DFT results

## PdTa (P4/nmm)
PET-OMat-S (machine-learned potential) results
formation energy: -0.38 eV per atom

## gamma-ZrH, -0.8% biaxial strain in the (001) plane
LDA results
remark: without LO-TO splitting
highest zone-center phonon: 1393 cm⁻¹

## SrO (Pm-3m), at 20 GPa
r2SCAN results
hole mass (harmonic mean over directions): 0.792 m_e

## Zr2Pt2Se5Te3 (Pm), +0.8% uniaxial strain along [100]
rev-vdW-DF2 results
calculated band gap: 0.00 eV

## TaHfBa2O6 (P4/mmm)
MACE-MPA-0 (machine-learned potential) results
elastic constant C44: 68.98 GPa
Poisson's ratio (Hill average): 0.282
longitudinal speed of sound in a polycrystal: 5.550 km/s
transverse speed of sound in a polycrystal: 3.060 km/s
elastic Debye temperature: 416.1 K

## C3H5N3O8 (Cmc21)
HSE06+D3(BJ) results
remark: doubtful
electron effective mass: 6.07 electron masses

## TaAlN (P4/nmm)
PET-OMat-S (machine-learned potential) results
elastic constant C11: 349.4 GPa
elastic constant C12: 153.9 GPa
elastic constant C13: 80.98 GPa
elastic constant C33: 171.4 GPa
elastic constant C44: -26.18 GPa

## C6H12N3OP (R3m), at 4 GPa
rVV10 results
volume: 6.8 Å³ per atom
measured: C6H12N3OP (R3m) at ambient pressure: volume 7.89 Å³/atom (diffraction)

## Al4Co3Pt (P4/mmm), +1.5% uniaxial strain along [110]
revTPSS results
density of states within about 0.2 eV of the Fermi level: 0.356 states/eV per atom

## TlAgNa2F6 (R3), at 5 GPa
PBEsol results
remark: doubtful
hole mass (harmonic mean over directions): 9.016 m_e

## NbTa3Na4O12 (Im-3m)
SevenNet-0 (machine-learned potential) results
shear modulus (Hill average): 99.71 GPa
Young's modulus (Hill average): 254.6 GPa
elastic constant C11: 412.4 GPa
elastic constant C12: 79.06 GPa
elastic constant C44: 69.76 GPa
Poisson's ratio (Hill average): 0.277

## Al2MoNbTi (P-1)
mBEEF results
calculated band gap: 0.00 eV